Calculated properties

Formula	Space group	Theory	Result	measured
Li4Cl3Br	#12	PBEsol	lowest zone-center optical phonon frequency (negative if imaginary) 93.17 cm^-1; mean clamped-ion dielectric constant 3.206; direction-averaged n(0) 1.790	-
platinum digermanide	#58	PBE	average volume per atom 18 Å^3/atom	volume 17.39 Å³/atom (diffraction)